First-principles data

With r²SCAN, we obtain for RuFe (Cmmm) (at 16 GPa) a net magnetic moment μ of 1.9 Bohr magnetons per atom.
With PET-OMat-S (machine-learned potential), we obtain for C1 Ti1 Zr2 (P63/mmc) ((0001) in-plane biaxial strain of +0.8%) a volume of 18 Å3/atom.
Experiment gives unstrained ZnO (P63mc) a volume of 11.80 Å³/atom (diffraction). With PBE, we obtain for wurtzite ZnO (ε_[11-20] = +1%, uniaxial) a volume of 12 Å3/atom.
With LDA, we obtain for an isolated sheet of ordered In0.5Ga0.5S (at the lattice parameters of InGaSe2) (remark: doubtful) a valence band maximum below the vacuum level of 6.3 eV.
With PBEsol, we obtain for ordered Ge1.5Si1.5N4 (P3) ((11-20) in-plane biaxial strain of +2%) a lattice parameter c of 5.939 angstrom, a density of 4.138 g/cm^3, a ⟨dNN⟩ of 1.780 angstrom, a shortest Si nearest-neighbour distance of 1.743 angstrom, a maximum distance from Si to its first-shell neighbors of 1.781 angstrom and a relative change in the (11-20) interplanar spacing of -1.448 %.
Measurements on In1 N1 (P63mc) find a Vickers hardness of 11.2 GPa and a Debye temperature of 660 K (calorimetric, fit over narrow temperature range, heat capacity Debye fit). With GFN1-xTB (tight binding), we obtain for In1 N1 (F-43m) a Vickers hardness (empirical model) of 4.657 GPa, a longitudinal wave velocity of the polycrystalline aggregate of 4.393 km/s, an aggregate shear-wave velocity VS of 2.240 km/s and a θD from the mean sound velocity of 288.4 K.
With MACE-MPA-0 (machine-learned potential), we obtain for Si2 Sn1 (C2/m) (ε_[001] = -1%, uniaxial) a volume of 24 Å3/atom.
Measurements on unstrained SbI3 (R-3) find a band gap of 2.2 eV. Calculations on rhombohedral SbI3 (ε_biax = +3% in the (0001) plane, all other strains zero) with PBE+D3 yield a calculated bandgap energy of 2.0 eV.
With LDA, we obtain for Cl2 Cu2 Mg3 O4 (I4/mmm) a DOS near EF (about ±0.4 eV) of 0.147 states/eV per atom.
With LDA+U, we obtain for ZnCr2O4 (Fd-3m) (+2.4% biaxial strain in the (001) plane) (remark: not the ground state; doubtful: it includes the strain energy of another functional's geometry) a total energy per atom referenced to zero strain of 11.41 meV per atom.
Calculations on As1 Bi2 S3 (P-3m1) (pressure: 1 GPa) with PET-MAD-S 1.6 (machine-learned potential) yield a volume of 23 Å3/atom.
With LDA, we obtain for Bi1 Ga1 In2 O6 (R3) a calculated lowest direct band-gap energy E_dir of 2.308 eV.